PBEsol predicts that PtAu in Pm has an a-axis length of 5.632 angstrom, a unit-cell edge length b of 4.010 angstrom, a c lattice constant of 6.260 angstrom, a D_calc of 20.46 g/cm3, a mean nearest-neighbour (NN) spacing of 2.785 angstrom and a β (conventional cell) of 115.8 degrees. PBE gives CrV2CSi in Cmcm an a-axis length of 2.903 angstrom, a unit-cell edge length b of 10.40 angstrom and a c lattice constant of 7.623 angstrom. In experiments on NaNO2 (Imm2), a = 3.502, b = 5.379, c = 5.521 Å (30 K, diffraction, on the paper's own axes). In experiments on unstrained NaNO2 (Imm2), the density is 2.168 g/cm³ (given as specific gravity). PBEsol predicts that NaNO2 (sodium nitrite) in #44 (uniaxial strain ε = -0.8% along [010]) has an a-axis length of 3.589 angstrom, a unit-cell edge length b of 5.377 angstrom, a c lattice constant of 5.532 angstrom, a D_calc of 2.146 g/cm3, a mean nearest-neighbour (NN) spacing of 1.564 angstrom and a shortest N nearest-neighbour distance of 1.262 angstrom. r²SCAN predicts that Al4P3Sb in #8 has an a-axis length of 13.23 angstrom, a unit-cell edge length b of 3.989 angstrom, a c lattice constant of 6.918 angstrom, a D_calc of 2.979 g/cm3, a mean nearest-neighbour (NN) spacing of 2.400 angstrom and a β (conventional cell) of 100.0 degrees. PBEsol predicts that InGaAlN3 in #8 (-1% biaxial strain parallel to (001)) has an a-axis length of 11.94 angstrom, a unit-cell edge length b of 3.228 angstrom, a c lattice constant of 7.829 angstrom, a D_calc of 5.767 g/cm3, a mean nearest-neighbour (NN) spacing of 1.943 angstrom and a shortest Ga nearest-neighbour distance of 1.898 angstrom. PBE predicts that V2Co9Ni3As7 in #174 has an a-axis length of 9.304 angstrom and a c lattice constant of 3.568 angstrom. In the lab, ScCuS2 (P3m1) shows a = 3.733, c = 6.098 Å (diffraction). PBE gives ScCuS2 in #156 an a-axis length of 3.755 angstrom, a c lattice constant of 6.025 angstrom, a D_calc of 3.896 g/cm3, a mean nearest-neighbour (NN) spacing of 2.360 angstrom, a shortest Cu nearest-neighbour distance of 2.280 angstrom and a longest Cu bond length in the first coordination shell of 2.326 angstrom. PBEsol gives BaPb2As2O8 in P1 (-1% biaxial strain in the (010) plane) an a-axis length of 5.549 angstrom, a unit-cell edge length b of 5.791 angstrom, a c lattice constant of 7.540 angstrom, a D_calc of 7.002 g/cm3, a mean nearest-neighbour (NN) spacing of 1.885 angstrom and a shortest Pb nearest-neighbour distance of 2.333 angstrom. PBE+D3(BJ) predicts that AlB3N4 in #44 (at 1.5 GPa) has an a-axis length of 2.633 angstrom, a unit-cell edge length b of 12.72 angstrom, a c lattice constant of 4.699 angstrom, a D_calc of 2.437 g/cm3, a mean nearest-neighbour (NN) spacing of 1.497 angstrom and a shortest N nearest-neighbour distance of 1.364 angstrom. PBE+D3(BJ) predicts that Ga4SeS3 in P3m1 (+1.6% biaxial strain in the (0001) plane) has an a-axis length of 3.707 angstrom, a c lattice constant of 15.44 angstrom, a D_calc of 4.102 g/cm3, a mean nearest-neighbour (NN) spacing of 2.402 angstrom, a shortest Ga nearest-neighbour distance of 2.382 angstrom and a longest Ga bond length in the first coordination shell of 2.462 angstrom. In experiments on Al2O3 (C2/m), a = 11.854, b = 2.904, c = 5.622 Å (neutron powder diffraction, on the paper's own axes) and the density is 3.56 g/cm³ (θ, monoclinic). PBE predicts that theta-aluminium oxide has an a-axis length of 11.93 angstrom, a unit-cell edge length b of 2.940 angstrom, a c lattice constant of 5.668 angstrom, a D_calc of 3.513 g/cm3, a mean nearest-neighbour (NN) spacing of 1.803 angstrom and a β (conventional cell) of 104.0 degrees. PBEsol gives W2MoO9 in #65 (uniaxial strain ε = -2.25% along [010]) an a-axis length of 7.447 angstrom, a unit-cell edge length b of 12.51 angstrom, a c lattice constant of 3.807 angstrom, a D_calc of 5.691 g/cm3, a mean nearest-neighbour (NN) spacing of 1.891 angstrom and a shortest W nearest-neighbour distance of 1.884 angstrom. When InSe (P63/mmc) is measured, a = 4.005, c = 16.64 Å and the density is 5.55 g/cm³ (hexagonal). PBE+D3(BJ) gives β-indium(II) selenide an a-axis length of 4.027 angstrom, a c lattice constant of 16.74 angstrom, a D_calc of 5.476 g/cm3 and a mean nearest-neighbour (NN) spacing of 2.658 angstrom. PBEsol predicts that WMoN2 in P63/mmc (+1.6% biaxial strain in the (0001) plane) has an a-axis length of 2.877 angstrom, a c lattice constant of 11.32 angstrom, a D_calc of 12.60 g/cm3, a mean nearest-neighbour (NN) spacing of 2.171 angstrom, a shortest W nearest-neighbour distance of 2.204 angstrom and a longest W bond length in the first coordination shell of 2.204 angstrom. LDA predicts that In2PAs in #156 has an a-axis length of 4.178 angstrom, a c lattice constant of 20.64 angstrom, a D_calc of 5.357 g/cm3 and a mean nearest-neighbour (NN) spacing of 2.555 angstrom. Experimentally, NaTaO3 (Pm-3m) has a = 3.89 Å (E2_1 (perovskite type), listed as cubic, diffraction). Experimentally, NaTaO3 (Pnma) has a density of 7.127 g/cm³ (single crystal). LDA gives cubic sodium tantalum oxide in #221 an a-axis length of 3.925 angstrom, a D_calc of 6.920 g/cm3, a mean nearest-neighbour (NN) spacing of 2.125 angstrom, a shortest O nearest-neighbour distance of 1.962 angstrom and a longest O bond length in the first coordination shell of 1.962 angstrom. PBEsol gives KW2O4 in Fd-3m (at 3 GPa) an a-axis length of 9.138 angstrom, a D_calc of 8.197 g/cm3 and a mean nearest-neighbour (NN) spacing of 2.115 angstrom. PBE predicts that AuAg3In3Ga in #38 (-2% biaxial strain parallel to (010)) has an a-axis length of 5.122 angstrom, a unit-cell edge length b of 6.487 angstrom, a c lattice constant of 9.823 angstrom, a D_calc of 9.511 g/cm3, a mean nearest-neighbour (NN) spacing of 2.906 angstrom and a shortest Au nearest-neighbour distance of 2.905 angstrom. PBEsol gives YBaCuCrO5 in #99 an a-axis length of 3.855 angstrom, a c lattice constant of 7.505 angstrom, a D_calc of 6.280 g/cm3 and a mean nearest-neighbour (NN) spacing of 2.048 angstrom. r²SCAN gives Ba2ZrTiO6 in P4/mmm an a-axis length of 4.120 angstrom, a c lattice constant of 8.170 angstrom, a D_calc of 6.103 g/cm3, a mean nearest-neighbour (NN) spacing of 2.182 angstrom, a shortest O nearest-neighbour distance of 1.945 angstrom and a longest O bond length in the first coordination shell of 2.140 angstrom. PBEsol gives Ge3Si7 in #44 (+1.6% biaxial strain parallel to (001)) an a-axis length of 3.951 angstrom, a unit-cell edge length b of 3.953 angstrom, a c lattice constant of 27.11 angstrom, a D_calc of 3.252 g/cm3, a mean nearest-neighbour (NN) spacing of 2.385 angstrom and a shortest Si nearest-neighbour distance of 2.373 angstrom. PBE gives Sc3AlN4 in C2/m an a-axis length of 10.34 angstrom, a unit-cell edge length b of 3.123 angstrom, a c lattice constant of 5.434 angstrom, a D_calc of 4.179 g/cm3, a mean nearest-neighbour (NN) spacing of 2.177 angstrom and a β (conventional cell) of 99.52 degrees. PBEsol gives Cd2Zn8S8TeSe in #6 (uniaxial strain ε = -1.5% along [100]) an a-axis length of 6.673 angstrom, a unit-cell edge length b of 3.949 angstrom, a c lattice constant of 16.33 angstrom, a D_calc of 4.719 g/cm3, a mean nearest-neighbour (NN) spacing of 2.353 angstrom and a shortest S nearest-neighbour distance of 2.294 angstrom. PBE+U gives Li5VF8 in #65 an a-axis length of 5.768 angstrom, a unit-cell edge length b of 8.582 angstrom and a c lattice constant of 5.933 angstrom. In experiments on NbRu2Al (Fm-3m) at ambient pressure, a = 6.135 Å (diffraction). PBEsol predicts that Heusler NbRu2Al (at 3 GPa) has an a-axis length of 6.099 angstrom, a D_calc of 9.429 g/cm3, a mean nearest-neighbour (NN) spacing of 2.641 angstrom, a shortest Ru nearest-neighbour distance of 2.641 angstrom, a longest Ru bond length in the first coordination shell of 2.641 angstrom and a relative volume variation of -1.157 %. PBE predicts that Ta3Cr2AlB5 in #194 has an a-axis length of 3.327 angstrom and a c lattice constant of 27.11 angstrom. PBEsol predicts that CdMg2ZnTe4 in #111 has an a-axis length of 6.358 angstrom, a c lattice constant of 6.365 angstrom, a D_calc of 4.755 g/cm3, a mean nearest-neighbour (NN) spacing of 2.703 angstrom, a shortest Te nearest-neighbour distance of 2.651 angstrom and a longest Te bond length in the first coordination shell of 2.810 angstrom. Experimentally, MgNi2P (Pnma) has a = 6.477, b = 6.364, c = 5.001 Å (Guinier X-ray powder diffraction, on the paper's own axes). PBEsol predicts that MgNi2P in #62 (uniaxial strain ε = +0.5% along [001]) has an a-axis length of 6.368 angstrom, a unit-cell edge length b of 6.274 angstrom, a c lattice constant of 4.995 angstrom, a D_calc of 5.746 g/cm3, a mean nearest-neighbour (NN) spacing of 2.320 angstrom and a shortest Ni nearest-neighbour distance of 2.227 angstrom. PBE+U predicts that Pb2NiVO6 in #12 has an a-axis length of 9.603 angstrom, a unit-cell edge length b of 5.555 angstrom, a c lattice constant of 5.596 angstrom and a β (conventional cell) of 125.3 degrees. PBEsol predicts that TiSnSi2O8 in #143 (at 4.5 GPa) has an a-axis length of 4.984 angstrom, a c lattice constant of 9.411 angstrom, a D_calc of 2.876 g/cm3, a mean nearest-neighbour (NN) spacing of 1.692 angstrom, a shortest O nearest-neighbour distance of 1.600 angstrom and a longest O bond length in the first coordination shell of 1.929 angstrom. As measured, Fe2PO5 (I41/amd) has a = 5.336, c = 12.457 Å (293 K, diffraction). As measured, Fe2PO5 (Pnma) has a density of 4.18 g/cm³ (single crystal, direct density measurement). PBEsol predicts that beta-Fe2PO5 in #141 has an a-axis length of 5.335 angstrom, a c lattice constant of 12.44 angstrom, a D_calc of 4.177 g/cm3 and a mean nearest-neighbour (NN) spacing of 1.730 angstrom. r²SCAN predicts that Pd2SnGe in Pmn21 (-1% uniaxial strain along [100]) has an a-axis length of 3.593 angstrom, a unit-cell edge length b of 6.189 angstrom, a c lattice constant of 6.388 angstrom, a D_calc of 9.450 g/cm3, a mean nearest-neighbour (NN) spacing of 2.580 angstrom and a shortest Sn nearest-neighbour distance of 2.682 angstrom.